Calculated properties

Crystal & Symmetry & System & Theory & Result & experimental value \\
\hline
Ti3Te4 & C2/m & - & DFT (PBE) & a 14.40 Å; unit-cell edge length b 3.811 Å; c 7.079 Å; calculated density 6.404 g/cm^3; ⟨d_NN⟩ 2.759 Å; lattice angle β of the conventional cell 119.2 degrees & - \\
SiGeO4 & Cmmm, no. 65 & - & rigid-ion Morse (force field) & mean atomic volume 8.9 Å³ per atom & - \\
thallium lead iodide & Pm-3m, no. 221 & - & DFT (PBE) & calculated energy gap 1.14 eV & TlPbI3 (Cmcm): band gap = 2.25 eV (single crystal) \\
Ba3Zr2S4Te3 & I4mm, no. 107 & - & LAK & average DOS within approximately ±0.4 eV of the Fermi level 0.138 states/eV per atom & - \\
platinum dialuminide & I4/mmm, no. 139 & - & PW91 & lowest ω_opt(Γ) (< 0 if imaginary) 159.0 cm-1 & - \\
SnW2MoS8 & P3m1 & - & r2SCAN+D3(BJ) & formation energy per atom -0.73 eV atom⁻¹ & - \\
Al2TeSe & - & two-dimensional crystal & r2SCAN meta-GGA & electron effective mass m* 0.43 m_e & - \\
TaNbMo2 & P2/m, no. 10 & +3.6% uniaxial strain along [100] & DFT (PBEsol) & calculated energy gap 0.00 eV & - \\
Ti3GeO4 & Imm2, no. 44 & - & vdW-DF-cx & average DOS within approximately ±0.2 eV of the Fermi level 0.448 states/eV per atom & - \\
ZrHf2NbN4 & Cmmm, no. 65 & - & LAK & average DOS within approximately ±0.2 eV of the Fermi level 0.353 states/eV per atom & - \\
Cd4Zn3Se7 & Imm2, no. 44 & - & TPSS & mean atomic volume 26.6 Å³ per atom & - \\
2H-silicon carbide & - & -2% uniaxial strain along [1-100] & PET-MAD-S 1.6+D3(BJ) (machine-learned potential) & strain energy E_s 5.613 meV per atom; uniaxial stress (tension positive) -8.868 GPa & - \\